Calculated properties

- BaCuAs(110) surface (I4_1md, tetragonal), 4.7 Å film: r²SCAN surface energy 0.61 J/m²
- HfTi2C3 (I4/mmm, tetragonal), neutral hafnium-site vacancy, 30-atom cell, from the pure elements: AM05 (remark: doubtful: it includes the strain energy of another functional's geometry) formation energy 9.60 eV
- InGaS3 (Cc, monoclinic): r²SCAN volume 24.5 Å³ per atom
- Ca2IrPd3Sn4 (P-4m2, tetragonal), lead dopant on a tin site (site 1 of 3), 1 in 16: HSE substitution energy 0.57 eV
- Mn2FePtNiPd7 (Cm, monoclinic): PBEsol+DMFT largest lasting moment of a d shell in the paramagnet 4.056 μB, largest instantaneous moment of a d shell 4.140 μB
- Ba2SnGe(010) surface (Amm2, orthorhombic), 10.3 Å film: HSE work function 2.79 eV
- Ta5Nb2MoC8 (C2/m, monoclinic), neutral carbon-site vacancy (next to 2 Nb and 4 Ta), 32-atom cell: GGA-PBEsol density of states within about 0.4 eV of the Fermi level 0.355 states/eV per atom
- La2PtAl6Si4(10-11) surface (R-3m, rhombohedral), 3.6 Å film: HSE (remark: doubtful: it includes the strain energy of another functional's geometry) surface energy 1.21 J/m²
- Mg2CdHgSe4(11-20) surface (P3m1, trigonal), 10.7 Å film: HSE theoretical smallest direct gap 2.189 eV
- ScHfRuCo (F-43m, cubic), iridium dopant on a cobalt site, 1 in 8: GGA-PBEsol (remark: doubtful) substitution energy -1.29 eV
- Mg14NbGa (P-6m2), neutral O interstitial, 32-atom cell, from the pure elements: AM05 (remark: doubtful: it includes the strain energy of another functional's geometry) formation energy -4.23 eV
- wurtzstannite Cu2ZnSiSe4, antimony dopant on a copper site, 1 in 8: LDA (remark: doubtful: it includes the strain energy of another functional's geometry) substitution energy 2.65 eV
- Ga8N3P3Sb2 (Pm, monoclinic): GGA-PBEsol lattice constant a 6.815 Å, lattice constant b 3.790 Å, lattice constant c 12.40 Å
- HgZn3STe3(010) surface (Amm2, orthorhombic), 21.2 Å film: r²SCAN+rVV10 theoretical band gap 0.51 eV
- Hf4Zr12AsP15 (I4/mmm, tetragonal): HSEsol density of states within about 0.4 eV of the Fermi level 0.373 states/eV per atom
- gamma-TeO2: r²SCAN lattice constant a 4.433 Å, lattice constant b 4.882 Å, lattice constant c 8.784 Å; vs lab value: a = 4.351, b = 4.898, c = 8.576 Å (diffraction, on the paper's own axes)
- SrRh2SiAs (I4mm, tetragonal), neutral hydrogen at an interstitial site, 25-atom cell: r²SCAN largest shift of a host atom 0.094 Å
- Bi2AsS(11-20) surface (R-3m, rhombohedral), 6.0 Å film: LDA surface energy 0.64 J/m²
- MoPt3Cu2 (P4/mmm), (101) surface, 10.7 Å film: OFR2 work function 4.99 eV
- La2AuGa7 (P-4m2), neutral Ga-on-La antisite, 30-atom cell, from the pure elements: r²SCAN formation energy 3.83 eV
- Ta2V3Mo (R-3m, rhombohedral), neutral molybdenum antisite on the vanadium site, 24-atom cell, from the pure elements: r²SCAN+D3(BJ) formation energy 0.11 eV
- Cu3SbTe4 (Pmn2_1, orthorhombic): PET-MAD-S 1.6 (machine-learned potential) volume 28.1 Å³ per atom
- Ag8Au2Sn2BiSb3 (Fmm2, orthorhombic): GGA-PBEsol theoretical band gap 0.00 eV
- Hf3Ti2Ge3 (P6_3/mcm, hexagonal), neutral germanium interstitial, 32-atom cell: GGA-PBEsol density of states within about 0.4 eV of the Fermi level 0.533 states/eV per atom